formula	space group	case	method	remark	result	measured
CaBi2SnO6	R3	-0.5% uniaxial strain along [11-20]	DFT (r2SCAN)	-	unit-cell edge length c 14.81 Å; density 7.537 g/cm³; mean nearest-neighbour distance 2.137 Å; d_min(Bi–first shell) 2.236 Å; longest Bi–neighbour distance in the first coordination sphere 2.627 Å; mean ε_trans 0.236 %	-
BiNbO4	C2/c	-	DFT (r2SCAN)	-	cell volume per atom 13.2 Å3/atom	BiNbO4 (P-1): volume 13.55 Å³/atom (diffraction)
AgSnGaF6	P312	-	DFT (r2SCAN)	-	cell volume per atom 15.1 Å3/atom	-
In2BaCl2Br2	C2/m	-	r2SCAN+rVV10	without LO-TO splitting	maximum zone-center phonon frequency (no LO-TO splitting) 172 cm⁻¹	-
In3Ga3SSe5	Cm	+1.5% biaxial strain in the (001) plane	SevenNet-0+D3(BJ) (machine-learned potential)	-	energy difference ΔE with respect to the unstrained lattice 1.937 meV per atom; direction-averaged in-plane stress σ_ip (positive for tension) 0.743 GPa	-
Zn3Se2Te	I-4m2	-	DFT (PBEsol)	-	minimum optical phonon frequency ω_min at the Γ point (imaginary modes negative) 48.86 cm⁻¹	-
CoAgCu3	R3m	-	DFT (PBEsol)	-	minimum optical phonon frequency ω_min at the Γ point (imaginary modes negative) 60.12 cm⁻¹	-
Be4IrGa	F-43m	-	DFT (r2SCAN)	-	cell volume per atom 9.5 Å3/atom	-
MgPb5SSe5	P2/m	+1.5% (001) biaxial strain	DFT (LDA)	-	energy difference ΔE with respect to the unstrained lattice 2.991 meV per atom; direction-averaged in-plane stress σ_ip (positive for tension) 1.226 GPa	-
K2CaMgAs2	P-4m2	-	PET-OMat-S (machine-learned potential)	without LO-TO splitting	maximum zone-center phonon frequency (no LO-TO splitting) 243 cm⁻¹	-
InAlAsSb	P2221	-	DFT (LDA)	-	ΔE_f -0.22 eV per atom	-
SrCa3Ag6Ge2	R3m	-	PET-MAD-S 1.6 (machine-learned potential)	without LO-TO splitting	maximum zone-center phonon frequency (no LO-TO splitting) 188 cm⁻¹	-